Simulation summary

formula, space group, system, observed, theory, remark, formation energy [eV atom⁻¹]
paraelectric LiNbO3, -, -, "LiNbO3 (rhombohedral, R3c): formation enthalpy -1342 kJ/mol, or -2.782 eV/atom (powder, 298 K, oxide melt solution calorimetry with thermochemical cycle)", LDA, -, -2.9
NaLiGa2Te4, P-421m, -, -, PBEsol, -, -0.4
Mg3Cu4O7, R3m, -, -, MACE-MPA-0 (machine-learned potential), -, -1.5
Sn3PtS8, R-3m, -, -, PET-MAD-S 1.6 (machine-learned potential), -, -0.5
Ga2InPAs2, I-4m2, -, -, PBEsol, -, -0.3
GeSiCSn, P3m1, -, -, PBEsol, -, 0.4
GaAl2BAs4, Cm, -, -, PBE, -, -0.1
CdZn3Te4, P-43m, -, -, SevenNet-l3i5 (machine-learned potential), -, -0.5
Li2NbBiO6, R3, "R3 configuration, 23% heteroatomic pairs", -, MACE-MPA-0+D3(BJ) (machine-learned potential), -, -1.9
CdPbSn, Fmmm, -, -, r2SCAN, -, 0.1
CsHgBr3, P63/mmc, -, -, PBEsol, -, -1.1
Zr2TiC3, P-3m1, -, -, MACE-MPA-0 (machine-learned potential), -, -0.8
Mg3Zr2O7, Cmc21, -, -, MACE-MPA-0 (machine-learned potential), -, -3.1
Cs2AuBiI6, P4/mmm, -, -, r2SCAN, -, -1.0
AlSbTe3, R3m, -, -, r²SCAN+rVV10, doubtful: it includes the strain energy of another functional's geometry, -0.3
HfZrSi2O8, Pmmm, -, -, MACE-MPA-0 (machine-learned potential), -, -2.9
Y2InGaO6, R3, -, -, PBEsol, -, -2.6
B3AlN2As2, P3m1, -, -, LDA, -, -0.4
Ga3BP4, R3m, -, -, r2SCAN, doubtful: it includes the strain energy of another functional's geometry, -0.3
Cs3TbV2O8, P21/m, -, -, PBE+U, -, -2.7
Ga2AlAs2Sb, Cm, -, -, PET-MAD-S 1.6 (machine-learned potential), -, -0.4
Eu2Cu12P7, P-3, -, -, PBE+U, -, -0.3
Sr2HfSnO6, P4/mmm, -, -, PBEsol, -, -2.9
Zr3Hf, Pm-3m, -, -, r2SCAN, doubtful: it includes the strain energy of another functional's geometry, 0.1